crystal	space group	method	remark	result	measured
cubic red copper oxide (Cu2O)	Pn-3m	LDA	-	elastic constant C44 1.45 GPa; Poisson's ratio (Hill average) 0.490; longitudinal speed of sound in a polycrystal 4.849 km/s; transverse speed of sound in a polycrystal 0.680 km/s; elastic Debye temperature 100.6 K	C44 13.6 GPa (cuprite, 293 K), Poisson's ratio 0.453 (Cu2O type, 293 K, Hill average from single-crystal elastic constants, ultrasonic pulse), longitudinal speed of sound 4.5 km/s (single crystal), Debye temperature 187.8 K (cubic, single crystal, 293 K, from elastic constants, from Hill average of single-crystal elastic constants, ultrasonic pulse)
trigonal Zr4Al2CN	P-3m1	PET-OMat-S (machine-learned potential)	-	elastic constant C44 86.93 GPa	-
rhombohedral carborundum (SiC)	R-3m	PET-OMat-S (machine-learned potential)	-	elastic constant C44 130.9 GPa; Poisson's ratio (Hill average) 0.096; longitudinal speed of sound in a polycrystal 11.97 km/s; transverse speed of sound in a polycrystal 8.004 km/s; elastic Debye temperature 1167 K	SiC (phase not stated): transverse speed of sound 7.27 km/s, Debye temperature 1150 K (300 K); SiC (α, P63mc): Poisson's ratio 0.19 (ceramic), longitudinal speed of sound 12200 m/s (ceramic)
hexagonal indium monobismuthide (InBi)	P6_3mc	MACE-MPA-0 (machine-learned potential)	-	elastic constant C44 11.53 GPa; Poisson's ratio (Hill average) 0.336; longitudinal speed of sound in a polycrystal 2.689 km/s; transverse speed of sound in a polycrystal 1.337 km/s; elastic Debye temperature 131.4 K	InBi (P4/nmm): Debye temperature 139.8 K (calorimetric, low-temperature specific heat)
γ-titanium monoaluminide	P4/mmm	PET-MAD-S 1.6 (machine-learned potential)	-	elastic constant C44 113.5 GPa; Poisson's ratio (Hill average) 0.241; longitudinal speed of sound in a polycrystal 7.348 km/s; transverse speed of sound in a polycrystal 4.292 km/s; elastic Debye temperature 561.2 K	TiAl (γ, P4/mmm): Poisson's ratio 0.238
CoPdMn	I4mm	MACE-MPA-0 (machine-learned potential)	not the ground state; doubtful: it relaxed to a cell whose proportions differ from the given one's by over 8%	elastic constant C44 94.89 GPa	-
fluorite-type AuGa2	-	optB88-vdW	-	elastic constant C44 18.70 GPa; Poisson's ratio (Hill average) 0.399; longitudinal speed of sound in a polycrystal 3.038 km/s; transverse speed of sound in a polycrystal 1.246 km/s; elastic Debye temperature 154.7 K	Debye temperature 196 K (fluorite)
rhombohedral SrTi2B2O7	R32	MACE-MPA-0+D3(BJ) (machine-learned potential)	-	elastic constant C44 8.41 GPa; Poisson's ratio (Hill average) 0.418; longitudinal speed of sound in a polycrystal 5.772 km/s; transverse speed of sound in a polycrystal 2.170 km/s; elastic Debye temperature 292.1 K	-
AlRe3	R-3m	MACE-MPA-0 (machine-learned potential)	-	elastic constant C44 53.63 GPa; Poisson's ratio (Hill average) 0.396; longitudinal speed of sound in a polycrystal 5.002 km/s; transverse speed of sound in a polycrystal 2.072 km/s; elastic Debye temperature 285.8 K	-
hexagonal NaPbSi	P6_3/mmc	PET-MAD-S 1.6 (machine-learned potential)	-	elastic constant C44 19.81 GPa; Poisson's ratio (Hill average) 0.373	-
rhombohedral TiNbCP	R3m	PET-OMat-S (machine-learned potential)	-	elastic constant C44 131.9 GPa; Poisson's ratio (Hill average) 0.255; longitudinal speed of sound in a polycrystal 7.734 km/s; transverse speed of sound in a polycrystal 4.436 km/s; elastic Debye temperature 618.1 K	-
rhombohedral Ga7P2As5	R3m	PET-OMat-S (machine-learned potential)	-	elastic constant C44 35.48 GPa; Poisson's ratio (Hill average) 0.237; Vickers hardness (empirical estimate) 6.106 GPa; longitudinal speed of sound in a polycrystal 4.957 km/s; transverse speed of sound in a polycrystal 2.909 km/s; elastic Debye temperature 337.8 K	-
trigonal CdHgZnTe3	P3m1	Stillinger-Weber (force field)	-	elastic constant C44 14.57 GPa; Poisson's ratio (Hill average) 0.329; longitudinal speed of sound in a polycrystal 3.261 km/s; transverse speed of sound in a polycrystal 1.646 km/s; elastic Debye temperature 173.3 K	-
rhombohedral Pb2HfZrO6	R3m	MACE-MPA-0 (machine-learned potential)	-	elastic constant C44 46.88 GPa	-
hexagonal tungsten mononitride (WN)	P6_3mc	SevenNet-0 (machine-learned potential)	-	elastic constant C44 7.69 GPa	-
rhombohedral Cu2SbBr	R-3m	PET-OMat-S (machine-learned potential)	-	elastic constant C44 14.28 GPa; Poisson's ratio (Hill average) 0.357; longitudinal speed of sound in a polycrystal 3.463 km/s; transverse speed of sound in a polycrystal 1.633 km/s; elastic Debye temperature 202.0 K	-